DFT results

monoclinic Pd₂PtIrSi₄ in Pm | DFT-PBEsol | B0 194 GPa
tetragonal NiPdMn₂ in P4/mmm | DFT-PBEsol | mean density of states in a window of roughly ±0.2 eV centred on EF 0.598 states/eV per atom | average band velocity magnitude at EF 4.329 10⁵ m/s | DOS spin polarization near EF -45.50 % | maximum local spin moment 3.558 Bohr magnetons
Pt2Si in I4/mmm, Ge substituting for Si, 1 in 8 | PET-OMAD-S (machine-learned potential) (remark: doubtful) | substitutional energy 1.08 eV
MoPt2-type Pt₂W | DFT-r2SCAN | mean density of states in a window of roughly ±0.4 eV centred on EF 0.493 states/eV per atom
Ga2SeS, sheet | DFT-HSE06 | calculated maximum bandgap in the neighbourhood of the Fermi energy 2.562 eV | calculated ε(lowest unoccupied) − ε(highest occupied) 2.562 eV
EuRu4P12 in Im-3 | DFT-r2SCAN | maximum local spin moment 6.626 Bohr magnetons
m-ZrO₂ | CHGNet 0.3.0 (machine-learned potential) | atomic volume 12.3 Å³/atom; vs experimental value: volume = 11.74 Å³/atom (diffraction)
orthorhombic NiGe, (010) surface plane, 3.5 Å thick | DFT-PBE | work function 4.83 eV